Computed values

In$_2$AlAs$_2$P in Cm by PET-OMat-S (machine-learned potential) (remark: without LO-TO splitting) → highest zone-center phonon 396 cm⁻¹
MoTa$_2$V$_3$C$_3$ in P3m1 by DFT (PBEsol) → phonon-limited resistivity at 300 K 23.8 μΩ cm
Sr2Ta2O7 in Cmcm, at 20 GPa by DFT (PBEsol) → calculated smallest direct gap 2.624 eV; vs observed: Sr2Ta2O7 (Cmcm) at ambient pressure: band gap 4.5 eV
GaAl$_6$N$_3$As$_4$ in C2/m by DFT (PBEsol) → lowest optical phonon at the zone centre (negative if imaginary) 62.39 cm⁻¹
Na$_3$Au$_2$Br in P4/mmm by DFT (PBEsol) (remark: without LO-TO splitting) → highest zone-center phonon 200 cm⁻¹
Ba$_2$Ga$_3$Si in P6/mmm, -3% biaxial strain in (11-20), no Poisson relaxation by DFT (PBEsol) (remark: without LO-TO splitting) → highest zone-center phonon 348 cm⁻¹
LiCa$_2$NTe in P4/mmm by DFT (r2SCAN) → volume 20.4 Å³ per atom
SnI2 in P3m1, +2.25% shear strain between [0001] and [1-100] by r2SCAN+rVV10 → mean distance to the nearest neighbour 3.179 Å, shortest distance from I to its first shell of neighbours 3.176 Å, longest distance from I to its first shell of neighbours 3.192 Å
Ba2Mg3Si in R-3m by DFT (PBEsol) → elastic constant C33 53.43 GPa, elastic constant C44 20.17 GPa, Drude plasma energy (mean over directions) 3.608 eV, Drude plasma energy (in the basal plane) 2.941 eV, Drude plasma energy (along c) 4.665 eV, resistivity times mean free path, ρλ (mean over directions) 19.95 10⁻¹⁶ Ω m²
InAlCl6 in C2, -0.5% biaxial strain in the (001) plane by BEEF-vdW → energy relative to the unstrained cell 0.458 meV/atom, mean in-plane stress, positive in tension -0.368 GPa
chalcopyrite ZnSnAs2 in I-42d, -0.5% biaxial strain in the (001) plane by DFT (r2SCAN) → volume 25.2 Å³ per atom; vs observed: unstrained ZnSnAs2 (I-42d): volume 25.04 Å³/atom (diffraction)
Lu$_2$CN$_2$O$_2$ in P6$_3$/mmc, with the lattice vectors of Y$_2$CN$_2$O$_2$ by DD-RSH-CAM → calculated band gap 6.14 eV
Ca$_4$As$_2$HBr in R-3m by DFT (PBEsol) → static dielectric constant 22.1
MgHfFe$_4$ in F-43m by DFT-LDA → magnetic moment 0.94 μB per atom
ordered Hf$_{0.5}$Zr$_{0.5}$B in Amm2 by DFT (r2SCAN) → phonon-limited resistivity at 300 K 23.2 μΩ cm
La2S2Se in Immm by optB86b-vdW → calculated band gap 2.13 eV
β-vanadium pentoxide, ε = +2.4% along [100], all other strain components zero by r2SCAN+D3(BJ) → lowest optical phonon at the zone centre (negative if imaginary) 87.53 cm⁻¹
scheelite LuNbO4 in I41/a by DFT (r2SCAN) → volume 11.9 Å³ per atom
lithium barium orthosilicate in I-42m by rigid-ion Morse (force field) → shear modulus (Hill average) 36.67 GPa, Young's modulus (Hill average) 95.69 GPa, elastic constant C11 134.8 GPa, elastic constant C12 82.08 GPa, elastic constant C13 44.55 GPa, elastic constant C33 129.3 GPa
Rb2ThCl4IBr in Cm by DFT (PBEsol) (remark: without LO-TO splitting) → highest zone-center phonon 289 cm⁻¹
SiSeO in I2$_1$2$_1$2$_1$ by rSCAN (remark: doubtful: it includes the strain energy of another functional's geometry) → formation energy -1.64 eV per atom
YPdAs in Pnma by PET-OMat-S (machine-learned potential) → formation energy -1.20 eV per atom
Ru$_7$Ir in Cmm2 by DFT (PBEsol) → phonon-limited resistivity at 300 K 7.0 μΩ cm
SrYAgSe$_3$ in Cmcm by hybrid DFT (HSE06) → formation energy -1.71 eV per atom